Simulation summary

Pd<sub>5</sub>CuSn<sub>2</sub> (Pbam, #55) was studied in r2SCAN+D3(BJ)-ATM, where its density of states within about 0.4 eV of the Fermi level equals 0.351 states/eV per atom.
Mercury substituting for zinc (site 1 of 3) in MgCd<sub>2</sub>Zn<sub>3</sub>S<sub>6</sub> (Cm, #8) (1 of 9 replaced) was studied in DFT-r2SCAN, where its lattice constant a equals 14.70 Å, its lattice constant b equals 3.965 Å, its lattice constant c equals 9.511 Å, its mean distance from the doped site to its 4 nearest neighbours equals 2.559 Å and its change in volume per atom equals 1.538 %.
Within r2SCAN+rVV10, Sc<sub>2</sub>PdCu (Fm-3m, #225) is found to have a density of states within about 0.4 eV of the Fermi level of 0.658 states/eV per atom.
Within HSE12s, the TiMoSi (10-10) surface (P-62m, #189) (11.9 Å thick) (remark: doubtful: it includes the strain energy of another functional's geometry) is found to have a surface energy of 2.61 J/m².
Within r2SCAN+SOC, tin substituting for germanium in Ti<sub>4</sub>GeN<sub>3</sub> (P6<sub>3</sub>/mmc, #194) (16.7% Sn doping) is found to have a density of states within about 0.4 eV of the Fermi level of 0.451 states/eV per atom.
Within DFT-r2SCAN, UTi2O6 (C2/m) is found to have a formation energy of -3.46 eV per atom. Experiment gives it a formation enthalpy of -2978 kJ/mol (for the composition U₀.₉₇Ti₂.₀₃O₆, at 298 K, by oxide melt solution calorimetry).
Cobalt substituting for iridium in LaIrSiP (P4/nmm, #129) (1 of 8 replaced) was studied in DFT-HSE06, where its substitution energy equals 1.71 eV.
An ultrathin sheet of MnS<sub>2</sub>O<sub>6</sub>F<sub>2</sub> (P-3, #147) (1 ML) was studied in LDA+U+SOC, where its ionization potential equals 7.57 eV.
The (010) surface of La6Te3SeS2 (C2/m) (6.4 Å film) was studied in DFT-PBEsol, where its density of states within about 0.2 eV of the Fermi level equals 0.634 states/eV per atom.
Within DFT-r2SCAN, Ta<sub>2</sub>Mo<sub>3</sub>C<sub>2</sub>N<sub>3</sub> (P3m1, #156) (remark: doubtful) is found to have a density of states within about 0.4 eV of the Fermi level of 0.226 states/eV per atom.
the Sc<sub>2</sub>Pt<sub>5</sub>Zn (100) surface (Pbam, #55) (11.1 Å thick) was studied in HSEsol (remark: doubtful: it includes the strain energy of another functional's geometry), where its surface energy equals 2.31 J/m².
AgAuCdO<sub>4</sub> (P-1, #2) was studied in DFT-HSE06, where its volume equals 12.6 Å³ per atom.
Within DFT-r2SCAN, Co<sub>3</sub>B (I-42m, #121) is found to have a formation energy of -0.13 eV per atom.
Within r2SCAN+D3(BJ)+SOC, a neutral W vacancy (12-fold site) in a sheet of WSTe (36-atom cell, from the pure elements) (remark: doubtful: it includes the strain energy of another functional's geometry) is found to have a formation energy of 3.76 eV.
Within DFT-HSE06, the (10-10) surface of In2Sn7 (P-31m) (9.9 Å film) (remark: doubtful: the cells may differ in a second way, such as a distortion that only some of them made, so their differences needn't come from the stated change) is found to have a work function of 3.92 eV.
Carbon substituting for phosphorus (next to 4 Ga) in Ga<sub>3</sub>AlP<sub>2</sub>As<sub>2</sub> (Pm, #6) (1 of 8 replaced) was studied in optB86b-vdW, where its calculated widest gap near the Fermi level equals 1.182 eV and its calculated gap between filled and empty levels equals 0.000 eV.
Within DFT-HSE06, Sc substituting for Nb in Nb2Pd9Bi (P4/mmm) (1 in 4) is found to have a density of states within about 0.4 eV of the Fermi level of 0.380 states/eV per atom.
The (110) surface of BaHfSe3 (Cmcm) (10.0 Å film) was studied in HISS+SOC, where its electron affinity equals 3.44 eV.
Within PET-OMat-S (machine-learned potential), the (100) surface of CaAu2Al (Pnma) (3.7 Å film) is found to have a surface energy of 0.87 J/m².
Within B3PW91, calcium substituting for niobium (3-fold site) in hexagonal perovskite Ba<sub>5</sub>Nb<sub>4</sub>O<sub>15</sub> (1 of 4 replaced) is found to have a calculated widest gap near the Fermi level of 2.498 eV, a calculated gap between filled and empty levels of 2.498 eV, a net spin moment of the cell of 3 μB and a largest spin moment on one atom of 0.847 μB. In experiments on undoped Ba5Nb4O15 (layered perovskite, P-3m1), the band gap is 3.85 eV.
RbKLiAs (P2<sub>1</sub>/m, #11) was studied in MACE-MPA-0 (machine-learned potential), where its shear modulus (Hill average) equals 6.80 GPa, its Young's modulus (Hill average) equals 17.76 GPa, its Poisson's ratio (Hill average) equals 0.305, its longitudinal speed of sound in a polycrystal equals 3.043 km/s, its transverse speed of sound in a polycrystal equals 1.612 km/s and its elastic Debye temperature equals 167.7 K.
A neutral cesium monovacancy in CsNa<sub>2</sub>SbSe<sub>4</sub> (I-42m, #121) (supercell size: 32 atoms) was studied in DFT-PBEsol (remark: doubtful: the moment doesn't fit the electron count, so bands are partly filled on this k-mesh), where its net spin moment of the cell equals 0.520 μB and its largest spin moment on one atom equals 0.046 μB.
Within DFT-HSE06, Ba<sub>3</sub>SrCa<sub>4</sub>Sn<sub>4</sub> (Pm, #6) is found to have a formation energy of -0.76 eV per atom.
Within PBEsol+DMFT, Ca<sub>6</sub>NiAs<sub>2</sub> (P-62m, #189) is found to have a largest lasting moment of a d shell in the paramagnet of 0.022 μB, a largest instantaneous moment of a d shell of 0.883 μB and a mass enhancement of the quasiparticles of 1.018.
Ti3Ir2NiGaSi2 (Amm2) was studied in DFT-PBEsol, where its bulk modulus equals 205 GPa.
La<sub>2</sub>Pd<sub>4</sub>P<sub>3</sub> (I-4m2, #119) was studied in mBEEF (remark: doubtful: it includes the strain energy of another functional's geometry), where its formation energy equals -1.17 eV per atom.
the TaNiP (010) surface (Pnma, #62) (7.1 Å thick) was studied in TM, where its work function equals 4.54 eV.
Within DFT-r2SCAN, Au substituting for Nb in AlB2-type NbB2 (P6/mmm) (1 in 8) is found to have a lattice constant a of 3.093 Å, a lattice constant c of 3.428 Å, a mean distance from the doped site to its 12 nearest neighbours of 2.558 Å and a change in volume per atom of 2.992 %.
A neutral native strontium interstitial in SrLa<sub>4</sub>Te<sub>5</sub> (I4/mmm, #139) (30-atom cell, μ<sub>i</sub> = μ<sub>i</sub>(pure element)) was studied in N12 (remark: doubtful: it includes the strain energy of another functional's geometry), where its formation energy equals 3.63 eV.
Within DFT-r2SCAN, the Hf<sub>2</sub>TiIrO<sub>8</sub> (010) surface (Cmm2, #35) (10.1 Å thick) is found to have a mean distance to the nearest neighbour of 1.946 Å, a distance between the film's outermost nuclei of 9.359 Å and a shortest distance between two atoms of 1.806 Å.
The (001) surface of Rh2Sn (Pnma) (12.0 Å film) was studied in DFT-HSE06, where its density of states within about 0.2 eV of the Fermi level equals 0.589 states/eV per atom.
Within SG4, the (010) surface of Al5PAsSb3 (Imm2) (8.4 Å film) is found to have an electron affinity of 4.16 eV.